K2Cu2ThS4 (space group C2/m) by HSE06 => theoretical min. direct gap 1.95 eV, theoretical band gap with SOC 1.95 eV, theoretical smallest direct gap including spin–orbit coupling (SOC) 1.95 eV; vs expt.: band gap 2.17 eV (optical measurement), optical gap 2.17 eV (at an unstated temperature, by optical spectroscopy)
La₄SiBiSe₂ (space group P2/m) by r²SCAN+rVV10 => width of the hyperbolic region 0.00 eV, interband ε2 averaged over 800–2500 nm 4.3
Hg₃TlSe₂ (space group C2/m) by r²SCAN+rVV10 => mean Bader charge on thallium atoms 0.57 e, mean Bader charge on mercury atoms 0.21 e, mean Bader charge on selenium atoms -0.60 e
CuH₂C₁₀O₄F₁₂ (space group P-1) by HSE06 => theoretical min. direct gap 3.78 eV
InNi₄Sr₂Ge₃ (space group P-4m2) by r²SCAN => imaginary part of the interband dielectric function at 3 eV 7.5, imaginary part of the interband dielectric function at 5 eV 6.0
Ti4CuGaC2 (space group P-6m2) by r²SCAN => ρλ along the worst axis 33.4 ×10⁻¹⁶ Ω m², charge-current spin polarization Pj 16 %
AlNi₂Sc (space group Fm-3m) by r²SCAN => volume 14 Å³ per atom
InSb₂Te (space group C2/m) by r²SCAN+rVV10 => CIELAB lightness L* 89, a* value 1, b* coordinate in CIELAB colour space 0.00, CIE 1976 a,b chroma 1